Within r2SCAN, Sc₃Ag₄LaS₈ (P3m1, no. 156) is found to have a formation energy per atom of -1.44 eV per atom. Within r2SCAN, HfCa₂GeO₆ (P2₁/c, no. 14) is found to have a net magnetization of 0.00 μB per atom. Within r2SCAN+U+rVV10, K4W3Mo3O20 (P21) is found to have a theoretical density of 5.02 g cm⁻³ and an energy above the convex hull of competing phases of 24 meV atom⁻¹. Na2PdC2 (P-3m1) was studied in HSE06, where its calculated E_gap equals 1.49 eV. When it is measured, the smallest direct gap is 2.09 eV (powder, diffuse reflectance). CaNaSb (P4/nmm, no. 129) was studied in r2SCAN+rVV10, where its theoretical density equals 2.98 g cm⁻³, its energy above the convex hull of competing phases equals 133 meV atom⁻¹ and its cohesive energy (E_coh) equals 2.87 eV per atom. Within r2SCAN, the (211) surface of RbOCN (Ima2) is found to have a γ_surf of 0.20 J/m^2. Within r2SCAN, fct PtCo(101) (slab: large) is found to have a r²SCAN adsorption energy of O of 0.11 eV. Within r2SCAN0, Al₇AuF₂₄ (P-1, no. 2) (nonmagnetic calculation) is found to have a theoretical density of 4.03 g cm⁻³. Within r2SCAN+rVV10, 3R-NbS₂ is found to have a theoretical density of 4.40 g cm⁻³ and an energy above the convex hull of competing phases of 0 meV atom⁻¹. When it is measured, the density is 4.4 g/cm³ (rhombohedral, 298 K). CoVPo (F-43m, no. 216) was studied in r2SCAN, where its volume equals 19.1 Å³ per atom. Ag₄LiF₅ (I4, no. 79) was studied in r2SCAN, where its volume equals 12.8 Å³ per atom. The (10-10) surface of Zn2ScGaO5 (P63/mmc) was studied in r2SCAN, where its E_vac − E_VBM equals 6.20 eV. Within r2SCAN+rVV10, NaSr2Nb4Zn12 (R3m) is found to have a theoretical density of 6.09 g cm⁻³, an energy above the convex hull of competing phases of 109 meV atom⁻¹, a cohesive energy (E_coh) of 2.87 eV per atom and an electronic density of states at the Fermi level N(EF) of 0.43 per eV per atom. CaBaH₄(021) (P2₁/c, no. 14) was studied in r2SCAN, where its γ_surf equals 0.47 J/m^2. Tl2Ga2SiSe6 (I4/mcm) was studied in r2SCAN+rVV10, where its incompressibility equals 27 GPa. CuCs₂SbSe₄ (Fddd, no. 70) was studied in r2SCAN+rVV10, where its ⟨γ⟩_Wulff equals 0.26 J/m^2, its Wulff area fraction of the main facet family equals 40 %, its Wulff shape flatness equals 1.07, its equilibrium crystal shape (ECS) elongation equals 1.86, its particle sphericity from the Wulff construction equals 0.88 and its formation energy of a 5-nanometer particle equals -0.681 eV per atom. Within r2SCAN, ZnPt₂Mg(112) (I4/mmm, no. 139) (remark: on (112), O next to Mg and Zn, H to Pt) is found to have a final-state energy for H₂O dissociation onto adjacent sites (r2SCAN) of -0.74 eV. Within r2SCAN, Be₃Ir₄V(112) (Pmmn, no. 59) is found to have a γ_surf of 2.99 J/m^2. Sn3Te2Se (P-3m1) was studied in r2SCAN+rVV10, where its equilibrium crystal shape (ECS) elongation equals 1, its Wulff shape flatness equals 1, its Wulff area fraction of the main facet family equals 35 %, its ⟨γ⟩_Wulff equals 0.36 J/m^2, its formation energy of a 5-nanometer particle equals -0.247 eV per atom and its particle sphericity from the Wulff construction equals 0.96. Within r2SCAN, AlHf₃(111) (Pm-3m, no. 221) is found to have a γ_surf of 1.92 J/m^2. AuRb (Pm-3m, no. 221) was studied in r2SCAN, where its formation energy per atom equals -0.31 eV per atom. Within r2SCAN+rVV10, Sr₂C₃ (C2/m, no. 12) is found to have a theoretical density of 4.11 g cm⁻³ and a cohesive energy (E_coh) of 5.60 eV per atom. Within PBEsol, monoclinic celsian Al₂BaSi₂O₈ is found to have a shear modulus μ of 35 GPa and an E of 92 GPa. Measurements on Al2BaSi2O8 (C2/c) find a Young's modulus of 100 GPa (celsian, ceramic, 298 K, flexural modulus, flexure). NiCdGe₂O₆ (C2/c, no. 15) was studied in r2SCAN, where its volume equals 11.7 Å³ per atom. InHfB (P-6m2, no. 187) was studied in r2SCAN+rVV10, where its net magnetization equals 0.00 μB per atom. Within r2SCAN, Ti3VC4 (R-3m) is found to have a shear modulus μ of 208 GPa and an E of 499 GPa. FeBaN₂ (Cmce, no. 64) was studied in r2SCAN, where its maximum local magnetic moment equals 2.51 μB, its magnetization equals 0.00 T and its E(lowest non-FM order) − E(FM) equals -163 meV per magnetic atom. SiAs₄Se₈ (F-43m, no. 216) was studied in r2SCAN+rVV10, where its volume equals 25.0 Å³ per atom. Within r2SCAN, Ta₂AlLa₂KO₁₀ (C2/c, no. 15) is found to have a theoretical density of 6.53 g cm⁻³ and a cohesive energy (E_coh) of 6.87 eV per atom. Al2Te3 (Cc) was studied in DD-RSH-CAM with spin-orbit coupling, where its calculated Eg^dir − Eg (DD-RSH-CAM) equals 0.23 eV. Within r2SCAN, with faces that a learned potential relaxed and DFT didn't, Ti₂₄S₂₅ (C2, no. 5) is found to have a nanoparticle formation energy ΔEf at a size of 5 nm, using slab models relaxed only with a machine-learned interatomic potential of -1.450 eV per atom. AlY₃O₆ (Pnma, no. 62) (ion: Cu, by: interstitial, directions: 1) was studied in HSE06 (on a learned potential's structures, which DFT didn't relax again where its forces were small, with any size correction from that potential's own relaxations, and in HSE06's lattice), where its lowest barrier to long-range interstitial Cu migration with the HSE06 hybrid functional equals 2.01 eV.